Calculations on Pb2MgO5 (Cmcm) with r2SCAN yield an electron DOS effective mass of 0.22 m₀, a N_c at room temperature of 2.6e+18 cm^-3, an energy separation to the next conduction band of 1.84 eV, a hole effective mass m_p* of 1.6 m₀, a hole density-of-states effective mass of 3.2 m₀ and an effective density of states in the valence band at room temperature of 1.5e+20 cm^-3.

Calculations on Tl4Pa3NpO12 (Im-3m) with r2SCAN shifted to the HSE06 gap yield a direct-transition absorption onset at α = 10 × 10⁴ cm⁻¹ of 5.27 eV, a direct contribution to the absorption coefficient at 589 nm of 0.00 per μm and a photovoltaic efficiency limit of a 0.5 μm film from direct optical transitions of 0.1 %.

Calculations on Sr7GeN6 (Pbcn) with r2SCAN yield a volume per atom of 18.7 A^3/atom. As measured, it has a volume of 18.76 Å³/atom (293 K, diffraction).

Calculations on Sn(SO4)2·2H2O (P21/c) with r2SCAN+rVV10 yield a ratio of bulk modulus to shear modulus of 1.59, a longitudinal speed of sound of 4.28 km s⁻¹, a transverse sound velocity of 2.51 km s⁻¹, an average sound velocity of 2.78 km s⁻¹, a T_Debye of 378 K and a minimum phonon thermal conductivity of 1.1 W/m-K.

With r2SCAN shifted to the HSE06 gap, we obtain for Na5NpO4 (C2/m) an index of refraction at 589 nm along a principal axis tilted 33° from a of 1.67, a n (λ = 589 nm, E at 29° to b) of 1.37 and a refractive index n for 589 nm light polarised at 26° to the c axis of 2.08.

With r2SCAN, we obtain for ScZr2Ir3 (P4/mmm) a zz component of the Sc electric-field-gradient tensor in its principal axis system of 0.92 ×10²¹ V/m², an EFG asymmetry (Sc) of 0.00, a magnitude of the Sc quadrupole coupling constant of 4.88 MHz, a highest Sc NQR frequency of 1.05 MHz, a zz component of the Zr electric-field-gradient tensor in its principal axis system of 3.07 ×10²¹ V/m² and an EFG asymmetry (Zr) of 0.00.

Calculations on TiFe4Ni15 (P4/mmm) with r2SCAN yield a spontaneous magnetization of 1.15 T and a spin polarisation P(E_F) of -58 %.

With r2SCAN, we obtain for Mg4CuGa (C2/c) a mean Bader basin volume V_Bader of Mg of 8.6 Å3, a mean Bader basin volume V_Bader of Cu of 34.6 Å3 and a mean Bader basin volume V_Bader of Ga of 46.7 Å3.

Calculations on Mn2P4O13 (P21/c) with r2SCAN+U yield a b-axis hole mass m_h,b of 35 m₀.

With r2SCAN, we obtain for Hf2Ni2Pt (P4/mbm) a wavelength of the dip in R(λ) of 450 nm and a R at the reflectance dip of 43 %.

Calculations on Ba3Pt4Sn4 (I-43m) with r2SCAN (remark: metallic, and in good metals electrons carry most of the heat) yield a ratio of bulk modulus to shear modulus of 5.58, a longitudinal speed of sound of 3.17 km s⁻¹, a transverse sound velocity of 1.20 km s⁻¹, an average sound velocity of 1.37 km s⁻¹, a T_Debye of 135 K and a minimum phonon thermal conductivity of 0.34 W/m-K.

With r2SCAN+rVV10, we obtain for PtB2S4O16 (P-1) a band gap pressure coefficient of 31.7 meV/GPa, a computed volumetric deformation potential of the energy gap of -0.67 eV, a computed volume deformation potential of the minimum direct band gap of -0.72 eV and a hydrostatic bulk modulus of 21.2 GPa.

Calculations on MgGaSn2 (Cmmm) with r2SCAN yield a Re ε_r at 633 nm wavelength of -34 and an imaginary permittivity ε″ at 633 nm of 18.

With r2SCAN, we obtain for Sr2CaPd7Pt2 (R-3m) a mean atoms-in-molecules (AIM) charge on Sr of 1.34 e, a mean atoms-in-molecules (AIM) charge on Ca of 1.48 e, a mean atoms-in-molecules (AIM) charge on Pd of -0.44 e and a mean atoms-in-molecules (AIM) charge on Pt of -0.52 e.

With r2SCAN+rVV10, we obtain for C12H12B2N4 (P21/c) an energy above hull (E_hull) of 190 meV per atom, a cohesive energy of the solid of 5.24 eV/atom and a crystal density of 1.42 g/cc.

With r2SCAN+rVV10, we obtain for K2Na2SeS (P4mm) an energy spacing of the two uppermost valence bands of 0.00 eV.

With r2SCAN, we obtain for PrAg2Ge2 (I4/mmm) a DOS at E_F of 0.22 per eV per atom.

With r2SCAN, we obtain for RbCaGaF6 (Imma) a volume per atom of 15.5 A^3/atom.

Calculations on TiRh5P (P4/mmm) with r2SCAN yield a volume-specific absorption cross-section σ_abs/V of a small sphere in H₂O (400–700 nm) of 7.7 μm²/μm³ and a volume-specific absorption cross-section σ_abs/V of a small sphere in H₂O (700–1350 nm) of 4.4 μm²/μm³.

With r2SCAN+U+rVV10, we obtain for KMnInI4 (P21/m) an asymptotic Curie temperature of -6.8 K.

With r2SCAN+rVV10, we obtain for Sc3Te3Se (I4132) a Sc 3d orbital occupancy per atom of 1.8, a Sc 3d-band center vs. E_F (occupied states) of -3.15 eV, a Te 5s orbital occupancy per atom of 1.8, a Te 5s-band center vs. E_F (occupied states) of -11.68 eV, a Te 5p orbital occupancy per atom of 4.6 and a Te 5p-band center vs. E_F (occupied states) of -3.23 eV.

Calculations on Sc12C5N (C2/m) with r2SCAN yield a volume per atom of 17.5 A^3/atom.

With r2SCAN, we obtain for V3Cr3Si2 (Pmm2) a mean Bader basin volume V_Bader of V of 10.1 Å3, a mean Bader basin volume V_Bader of Cr of 11.4 Å3 and a mean Bader basin volume V_Bader of Si of 15.7 Å3.

With r2SCAN+rVV10, we obtain for LiCuPa2Se6 (P1) a mean Bader basin volume V_Bader of Li of 3.9 Å3, a mean Bader basin volume V_Bader of Cu of 15.4 Å3, a mean Bader basin volume V_Bader of Pa of 20.0 Å3 and a mean Bader basin volume V_Bader of Se of 33.5 Å3.